Calculated properties

At the r2SCAN level, Li2TlAsI6 (R-3) shows a volume of 38 Å³ per atom. According to r2SCAN, Pt5P2 (C2/c) has a volume of 15 Å³ per atom. At the PBEsol level, Mn₄Ga₄Al₃In (Imm2, #44) shows a volume of 16 Å³ per atom. According to r2SCAN, MgCd4Se5 (Cm) has a volume of 28 Å³ per atom. According to r2SCAN, CsMnVCl₆ (P312, #149) has a volume of 31 Å³ per atom. According to MACE-MPA-0 (machine-learned potential), HgZn₂STeSe (Cm, #8) has a volume of 27 Å³ per atom. According to MACE-MPA-0 (machine-learned potential), Ti4GeN2O (Amm2) has a volume of 11 Å³ per atom. According to r2SCAN, CsRbHOCl (Cm) has a volume of 27 Å³ per atom. At the SevenNet-l3i5+D3(BJ) (machine-learned potential) level, V₂O₅ (P2₁/c, #14) shows a volume of 15 Å³ per atom. Experiment gives V2O5 (Pmmn) a volume of 12.80 Å³/atom (292 K, diffraction). According to r2SCAN, Y₅Ru₄Ni (P4/mmm, #123) has a volume of 19 Å³ per atom. According to HSEsol, Y₂GaGe₂ (C2/m, #12) has a volume of 21 Å³ per atom. According to r2SCAN+D3(BJ), As₂SSe₂ (R-3m, #166) has a volume of 22 Å³ per atom.